Compound  Space group  System  Functional  Remark  Result  experiment
C14H10N4Te4  P-1  at 1 GPa  r2SCAN+D3(BJ)  -  DOS near E<sub>F</sub> (about ±0.4 eV) 0.117 states/eV per atom  -
tetragonal silver oxide  No. 136  -  DFT-PBEsol  doubtful: the cell is unstable against strain in DFT  c<sub>11</sub> 128.8 GPa; c<sub>12</sub> 134.9 GPa; c<sub>13</sub> 74.43 GPa; c<sub>33</sub> 122.5 GPa; c<sub>44</sub> -86.52 GPa  -
TiMn4Mo  F-43m  -  PET-OMat-S (machine-learned potential)  -  VRH shear modulus G 61.06 GPa; VRH Young's modulus 166.7 GPa; c<sub>11</sub> 272.9 GPa; c<sub>12</sub> 171.5 GPa; c<sub>44</sub> 69.14 GPa; VRH Poisson's ratio 0.365  -
monoclinic Cl<sub>6</sub>CsV  No. 12  -  DFT-HSE06  -  theoretical smallest valence-to-conduction band gap at the same k-point 2.072 eV; relative energy E<sub>rel</sub> (reference: R-3m structure) 1.01 meV/atom  -
monoclinic C<sub>2</sub>Ge<sub>2</sub>Sn  No. 12  -  SOGGA  doubtful: it includes the strain energy of another functional's geometry  ΔE<sub>f</sub> 0.59 eV atom⁻¹  -
HfNiGe2  Pmn21  -1.5% biaxial strain in the (100) plane  PET-OMAD-S (machine-learned potential)  -  E(ε) − E(0) 2.987 meV/atom; avg. in-plane stress (+ = tension) -2.196 GPa  -
rhombohedral CoFePt<sub>5</sub>  No. 160  -  DFT-PBEsol  -  cell parameter a 2.714 Å; c 46.36 Å; density 18.37 g/cm³; ⟨d<sub>NN</sub>⟩ 2.612 Å; minimum first-shell distance around Co 2.574 Å; longest Co–X distance (X = first-shell neighbor) 2.714 Å  -
trigonal AlGa<sub>7</sub>Se<sub>6</sub>Te<sub>2</sub>  No. 156  under 6 GPa  HSE06+D3  -  cell parameter a 3.721 Å; c 30.40 Å; density 5.668 g/cm³; ⟨d<sub>NN</sub>⟩ 2.428 Å; minimum first-shell distance around Se 2.413 Å; longest Se–X distance (X = first-shell neighbor) 2.433 Å  -
triclinic Ag<sub>3</sub>AuZn  No. 1  -  DFT-PBEsol  -  DOS near E<sub>F</sub> (about ±0.4 eV) 0.263 states/eV per atom; configurational energy relative to the ordered Cm structure containing 100% unlike pairs 13.02 meV/atom  -
spinel zinc gallate  -  (001)-plane biaxial strain: +1.5%  DFT-HSE06  -  theoretical smallest valence-to-conduction band gap at the same k-point 4.401 eV; E(ε) − E(0) 3.166 meV/atom; avg. in-plane stress (+ = tension) 3.412 GPa  -
Ruddlesden–Popper O<sub>10</sub>Sr<sub>4</sub>Ti<sub>3</sub>  -  under 6 GPa  DFT-HSE06  -  theoretical band-gap energy 3.35 eV  O10Sr4Ti3 (I4/mmm): band gap = 3.39 eV (film, 49.3 nm, in the basal plane, ellipsometry and reflectivity)
rhombohedral AlAsGa<sub>4</sub>N<sub>6</sub>  No. 146  -  PET-OMat-S+D3(BJ) (machine-learned potential)  -  ΔE<sub>f</sub> -0.45 eV atom⁻¹  -
Al4GaSb5  I-4  -  DFT (LDA)  doubtful  electron effective mass 0.29 m_e  -
rhombohedral Nb<sub>2</sub>O<sub>8</sub>Pb<sub>3</sub>  No. 166  -  DFT-PBEsol  -  ΔE<sub>f</sub> -1.98 eV atom⁻¹  -
rhombohedral NiO<sub>3</sub>Zr  No. 148  -  vdW-DF-cx+U  -  highest spin moment of any atom 1.764 Bohr magnetons  -
monoclinic BPdPt  No. 10  (001)-plane biaxial strain: +1.5%  OFR2  -  DOS near E<sub>F</sub> (about ±0.2 eV) 0.285 states/eV per atom  -
rhombohedral Ca<sub>2</sub>MgO<sub>6</sub>Rh  No. 148  -  OFR2  not the ground state  DOS near E<sub>F</sub> (about ±0.2 eV) 0.282 states/eV per atom; near-E<sub>F</sub> spin polarization 13.34 %; highest spin moment of any atom 1.283 Bohr magnetons  -
Zr3TaSi2  P-3m1  -  SG4  -  cell volume per atom 17.9 A^3/atom  -
tetragonal Mn<sub>3</sub>OsSi<sub>4</sub>Y<sub>2</sub>  No. 115  -  DFT-HSE06  -  DOS near E<sub>F</sub> (about ±0.2 eV) 0.327 states/eV per atom; near-E<sub>F</sub> spin polarization -33.28 %; highest spin moment of any atom 4.079 Bohr magnetons  -
ErAlB2O6  #148  -  DFT-PBEsol  -  magnetic moment 0.30 Bohr magnetons per atom  -
YSi3  I4/mmm  -  DFT-r2SCAN  -  K<sub>0</sub> 92 GPa  -
NbMnFe  Imma  -  SOGGA  doubtful: it includes the strain energy of another functional's geometry  ΔE<sub>f</sub> -0.20 eV atom⁻¹  -
orthorhombic AgPt<sub>5</sub>  No. 65  -  DFT-PBEsol  -  DOS near E<sub>F</sub> (about ±0.2 eV) 1.139 states/eV per atom  -
tetragonal Ni<sub>3</sub>Rh<sub>5</sub>  No. 119  -  MACE-MPA-0 (machine-learned potential)  -  frequency of the lowest Γ-point optical mode (negative values denote imaginary frequencies) 119.1 cm-1  -
Ba4Ti3Se10  I4/mmm  -  DFT-r2SCAN  -  cell volume per atom 27.2 A^3/atom  -
AgPS  Pnma  at 2 GPa  PET-OMat-S (machine-learned potential)  -  cell volume per atom 20.5 A^3/atom  -
In2Al3AsP4  R3m  +0.8% biaxial strain in the (0001) plane  DFT-r2SCAN  -  electron effective mass 0.36 m_e  -
tetragonal CdH<sub>4</sub>K<sub>2</sub>  No. 139  -  DFT (LDA)  doubtful  orientationally averaged effective hole mass (harmonic average) 0.314 m_e  -
L12 Fe<sub>3</sub>Ge  -  uniaxial strain ∥ [001]: +1%  DFT-r2SCAN  -  DOS near E<sub>F</sub> (about ±0.2 eV) 0.393 states/eV per atom; average Fermi velocity 5.337 10⁵ m/s; near-E<sub>F</sub> spin polarization 7.92 %; highest spin moment of any atom 2.726 Bohr magnetons  unstrained Fe3Ge (Pm-3m): ordered moment = 2.2 μB (for Fe, by magnetisation measurements)
TiRuAl  Amm2  -3% uniaxial strain along [001]  DFT-PBEsol  -  DOS near E<sub>F</sub> (about ±0.4 eV) 1.027 states/eV per atom; E(ε) − E(0) 8.998 meV/atom; axial stress under uniaxial loading (tensile positive) -6.198 GPa  -
orthorhombic Co<sub>7</sub>Pd  No. 44  -  MACE-MPA-0 (machine-learned potential)  -  cell volume per atom 11.6 A^3/atom  -
trigonal Nb<sub>3</sub>S<sub>8</sub>Ti  No. 164  (0001)-plane biaxial strain: -3%  TPSS  -  DOS near E<sub>F</sub> (about ±0.4 eV) 0.437 states/eV per atom  -